Simulation summary

formula & symmetry & case & lab value & functional & result \\
\hline
Sr₂CaTi₂O₇ & I4mm, #107 & -0.75% [001] uniaxial strain & - & PBE & mean transverse strain 0.199 % \\
lanthanum diantimonide & Cmcm, #63 & (001) biaxial strain, ε = +0.5% & - & PBEsol & density of states within about 0.2 eV of the Fermi level 0.512 states/eV per atom; energy relative to the unstrained cell 0.244 meV/atom; mean in-plane stress, positive in tension 0.409 GPa \\
TiZrCN & P4/mmm & +1.5% uniaxial strain along [100] & - & PBEsol & volume 11 Å³/atom \\
B-tantala & - & - & Ta2O5 (Pmmm): volume 12.73 Å³/atom (diffraction) & LDA & volume 12 Å³/atom \\
alpha-ThSi2-type strontium disilicide & - & - & - & PBEsol & density of states within about 0.2 eV of the Fermi level 0.310 states/eV per atom \\
BaCrSb₂ & I4/mmm, #139 & +1.6% [001] uniaxial strain & - & PBEsol & net moment 0.0 μB/atom \\
Fe₂Co₃Pt₃ & P4mm, #99 & uniaxial [100] strain of +1%, laterally clamped & - & LDA & density of states within about 0.2 eV of the Fermi level 0.892 states/eV per atom; spin polarisation near the Fermi level -30.19 %; largest spin moment on one atom 2.936 μB \\
ordered PdGe₀.₅Si₀.₅ & Pmn2₁, #31 & +3% [010] uniaxial strain & - & PET-OMAD-S (machine-learned potential) & volume 15 Å³/atom \\
LaFeO3 & R-3c & no spin & LaFeO3 (Pnma): volume 12.10 Å³/atom (50 K, diffraction) & PBEsol & volume 11 Å³/atom \\
rutile germania & P4₂/mnm, #136 & (100) biaxial strain, ε = +2% & - & MACE-MPA-0 (machine-learned potential) & energy relative to the unstrained cell 9.048 meV/atom; mean in-plane stress, positive in tension 7.386 GPa \\
ordered In₀.₇₅Ga₀.₂₅N & P3m1, #156 & +2% equibiaxial strain in (0001), other strain components zero & - & GFN1-xTB (tight binding) & energy relative to the unstrained cell 6.998 meV/atom; mean in-plane stress, positive in tension 3.316 GPa \\
AuCu₂Cl₃ & Cmc2₁, #36 & - & - & PBEsol & mean electron mass 0.49 m_e \\
AuCu₂Sn & F-43m, #216 & - & - & rVV10 & density of states within about 0.2 eV of the Fermi level 0.250 states/eV per atom; mean Fermi velocity 10.05 10⁵ m/s \\
RbAgS & P4/nmm & - & - & PET-MAD-S 1.6 (machine-learned potential) & lowest optical phonon at the zone centre (negative if imaginary) 57.40 cm⁻¹ \\
CuZnO2 & R3m & - & - & PBEsol & density of states within about 0.2 eV of the Fermi level 0.668 states/eV per atom \\
MnCoNiGe & F-43m & - & - & MACE-MPA-0 (machine-learned potential) & volume 12 Å³/atom \\